compound, space group, system, theory, remark, result, expt.
Li2TaBiO6, R3, -, DD-RSH-CAM, -, calculated band gap 4.28 eV, -
tetragonal ScAg2In4, "P4/mmm, tetragonal", -, PET-MAD-S 1.6 (machine-learned potential), -, mean atomic volume 22.2 Å3/atom, -
tetragonal HfWSn, "I4/mmm, tetragonal", -, PET-MAD-S 1.6 (machine-learned potential), -, Hill shear modulus 29.02 GPa; E_VRH 81.03 GPa; C11 126.8 GPa; C12 122.5 GPa; C13 114.5 GPa; C33 267.7 GPa, -
rhombohedral CoPtF6, "R-3, rhombohedral", -, PBEsol, -, mean atomic volume 12.4 Å3/atom, volume = 12.46 Å³/atom (diffraction)
hexagonal SrCuSi, "P63/mmc, hexagonal", -, r2SCAN, -, E_form -0.39 eV per atom, -
rhombohedral Cs4BeSb2, "R-3m, rhombohedral", -, PBEsol, -, "lowest zone-center optical phonon frequency (negative if imaginary) 24.97 1/cm; orientationally averaged electronic relative permittivity εr,∞ 5.212; average lattice thermal conductivity at room temperature 0.502 W/m-K; in-plane (⊥ c) lattice thermal conductivity at room temperature 0.517 W/m-K; c-axis phonon thermal conductivity κph at room temperature 0.470 W/m-K; isotopically pure lattice thermal conductivity κ_pure at room temperature, averaged over x, y and z 0.502 W/m-K", -
cubic MnZrF6, -, -, r2SCAN, without LO-TO splitting, highest optical phonon frequency at Γ 640 1/cm, -
hexagonal Mg2HfZn6, "P6/mmm, hexagonal", -, PBEsol, without LO-TO splitting, highest optical phonon frequency at Γ 218 1/cm, -
ReAlSn, P4/nmm, -, PBEsol, -, C44 137.6 GPa; polycrystalline Poisson's ratio ν (Hill average) 0.228; polycrystalline longitudinal sound velocity 5.301 km/s; transverse acoustic velocity vT in polycrystalline form 3.145 km/s; θD from elastic constants 407.1 K, -
orthorhombic Y2Au2Zn, "Cmmm, orthorhombic", -, PET-MAD-S 1.6 (machine-learned potential), without LO-TO splitting, highest optical phonon frequency at Γ 186 1/cm, -
tetragonal YCoIrGe2, "I-4m2, tetragonal", -, r2SCAN-L, -, D(E) averaged from about 0.2 eV below to about 0.2 eV above EF 0.446 states/eV per atom, -
tetragonal Na2LiTaS4, "P-42m, tetragonal", +2% uniaxial strain parallel to [100], PET-OMat-S+D3(BJ) (machine-learned potential), -, lowest zone-center optical phonon frequency (negative if imaginary) 32.15 1/cm, -
Ca2OTe, I-42d, -, TM, -, E_form -2.19 eV per atom, -
tetragonal Ba2IrO4, "I4/mmm, tetragonal", "(110) in-plane biaxial strain of +1%, no out-of-plane cell relaxation", HSE06, -, lowest zone-center optical phonon frequency (negative if imaginary) 89.27 1/cm, -
rhombohedral ScAuTe2, "R-3m, rhombohedral", -, HSE06, -, mean atomic volume 32.9 Å3/atom, -
cubic Ta2NbPt, "Fm-3m, cubic", -, rMS-RPBEl, -, E_form -0.32 eV per atom, -
Ni2AgAu, P2/m, -, HSE06, doubtful: the cell isn't fully relaxed, mean atomic volume 14.9 Å3/atom, -
rhombohedral HgCd2S2Se, "R3m, rhombohedral", -, r2SCAN+D3(BJ)-ATM, -, E_form -0.63 eV per atom, -
monoclinic Ba3MgZn2Cu6, "C2/m, monoclinic", -, PBEsol, -, E_form -0.07 eV per atom, -
hexagonal ScInS2, "P63/mmc, hexagonal", "biaxial ε∥ = -3%, (0001) plane", r2SCAN, -, elastic strain energy 15.02 meV/atom; avg. in-plane stress (+ = tension) -3.736 GPa, -
rhombohedral TiTa3V2N6, "R32, rhombohedral", -, r2SCAN+SOC, -, E_form -1.32 eV per atom, -
hexagonal Ti6AuTe2, "P-62m, hexagonal", -, PBEsol, -, E_form -0.46 eV per atom, -
cubic VRuP, "F-43m, cubic", -, PET-MAD-S 1.6 (machine-learned potential), -, polycrystalline longitudinal sound velocity 6.693 km/s; transverse acoustic velocity vT in polycrystalline form 3.405 km/s; θD from elastic constants 461.1 K, -
orthorhombic La3Hf2ScGa6, "Cmmm, orthorhombic", -, BLYP, -, D(E) averaged from about 0.4 eV below to about 0.4 eV above EF 0.788 states/eV per atom, -